* MnTaPSb [P3m1], at 2 GPa: DFT-PBEsol unit-cell parameter a 3.314 Å, unit-cell parameter c 6.752 Å, mass per unit volume 10.04 g/cm^3, mean nearest-neighbour distance 2.423 Å, avg. NN distance at the Ta site (3 neighbors) 2.492 Å
* tetragonal GdNbO₄ [I4₁/amd, tetragonal]: hybrid DFT (HSE06) calculated electronic band gap 5.58 eV [expt.: GdNbO4 (monoclinic fergusonite, C2/c): band gap 4.93 eV (powder, UV-vis diffuse reflectance)]
* orthorhombic AlNbO₄ [Pbcn, orthorhombic]: DFT (LDA) (remark: doubtful: it includes the strain energy of another functional's geometry) formation enthalpy -3.25 eV/atom
* C15 ScAl2 [Fd-3m], at 2.5 GPa: DFT-PBEsol (remark: without LO-TO splitting) top zone-centre optical mode 494 cm⁻¹
* NiPt [P2]: DFT (LDA) net spin moment 0.49 μB/atom [expt.: NiPt (disordered, Fm-3m): saturation moment per atom 0.25 μB (disordered, vibrating sample magnetometer)]
* BaSrZrTiO6 [Pmm2]: DFT-PBE (remark: doubtful) directional harmonic mean hole mass ⟨1/m_h*⟩⁻¹ 1.278 mₑ
* GaIn4P4As [R3m]: SevenNet-0 (machine-learned potential) softest optical mode frequency at q = 0 (negative if unstable) 31.38 cm⁻¹
* monoclinic TiV₃O₈ [P2/m, monoclinic], +1% (001) biaxial strain: AM05 net spin moment 0.25 μB/atom